DFT results

According to PBEsol, tetragonal BaSr$_{2}$CaMg$_{4}$Co$_{4}$Cd$_{8}$ [I4/mmm, #139] has a V/N of 23.8 Å³ per atom.

According to PET-OMat-S (machine-learned potential), rhombohedral Si$_{3}$Ge$_{6}$C [R3m, #160] (-1% [0001] uniaxial strain) has a V/N of 20.2 Å³ per atom.

At the LDA level, trigonal PtCu$_{2}$Al$_{3}$ [P$\bar{3}$m1, #164] shows a V/N of 13.1 Å³ per atom.

According to PBEsol, Pb3MoO6 [C2/m] has a V/N of 15.1 Å³ per atom.

According to PBEsol, orthorhombic Fe$_{3}$PtMn$_{4}$ [Pmmm, #47] has a V/N of 10.8 Å³ per atom.

According to rVV10, triclinic C$_{3}$H$_{6}$N$_{8}$ [P$\bar{1}$, #2] (pressure: 2 GPa) (remark: doubtful: the cell isn't fully relaxed) has a V/N of 7.9 Å³ per atom. In experiments on C3H6N8 (P-1) at ambient pressure, the volume is 8.57 Å³/atom (150 K, diffraction).

According to HSE06, tetragonal Mn$_{3}$Pt$_{4}$Cu [P4/mmm, #123] (remark: not the ground state; doubtful: it relaxed to a cell whose proportions differ from the given one's by over 8%) has a V/N of 14.9 Å³ per atom.

According to HSE06+D3, triclinic Li$_{4}$H$_{16}$PN$_{3}$C$_{4}$O$_{12}$ [P1, #1] has a V/N of 8.8 Å³ per atom.

At the PBEsol level, tetragonal BaSrTiS$_{4}$ [I4mm, #107] shows a V/N of 23.7 Å³ per atom.

At the WC level, C40 chromium disilicide (+0.75% biaxial strain parallel to (0001)) shows a V/N of 11.8 Å³ per atom. As measured, unstrained CrSi2 (P6422) has a volume of 12.02 Å³/atom (diffraction).

According to PBEsol, LaLu5IrSe2 [Amm2] has a V/N of 23.1 Å³ per atom.

At the r2SCAN level, tetragonal RbGaHf$_{2}$O$_{6}$ [P4/mmm, #123] (pressure: 10 GPa) shows a V/N of 13.6 Å³ per atom.

According to PBEsol, tetragonal Sr$_{3}$AsClBr$_{2}$ [P4/mmm, #123] (-1% biaxial strain parallel to (001)) has a V/N of 32.3 Å³ per atom.

At the r2SCAN level, monoclinic CoPt$_{3}$Pd$_{4}$ [C2/m, #12] shows a V/N of 14.7 Å³ per atom.

At the SG4 level, AgCu2SbSe4 [I-42m] shows a V/N of 23.5 Å³ per atom.

According to HSE03, rhombohedral Zr$_{4}$Co$_{2}$NiZn [R$\bar{3}$m, #166] has a V/N of 16.5 Å³ per atom.

At the PBEsol level, orthorhombic TiW$_{4}$ [Fmmm, #69] shows a V/N of 15.7 Å³ per atom.

According to LDA, Rb2AgCrI6 [P-3m1] (no spin) has a V/N of 33.1 Å³ per atom.

According to r2SCAN, tetragonal NbV$_{3}$ [P4/nmm, #129] has a V/N of 14.5 Å³ per atom.

According to PBEsol, hexagonal Ta$_{2}$HfC [P6$_{3}$/mmc, #194] (pressure: 15 GPa) has a V/N of 14.6 Å³ per atom.

According to HSE06+D3, GaB3N2As2 [Pmm2] has a V/N of 14.9 Å³ per atom.

At the PET-OMAD-S (machine-learned potential) level, orthorhombic MgCd$_{5}$Te$_{6}$ [C222, #21] shows a V/N of 34.1 Å³ per atom.

According to MACE-MPA-0 (machine-learned potential), monoclinic Ba$_{3}$SrPd$_{4}$Te$_{4}$ [C2, #5] (-0.75% biaxial strain parallel to (010)) has a V/N of 29.7 Å³ per atom.

According to HSE06, tetragonal Ni$_{2}$AuCuIn$_{8}$ [P422, #89] has a V/N of 19.7 Å³ per atom.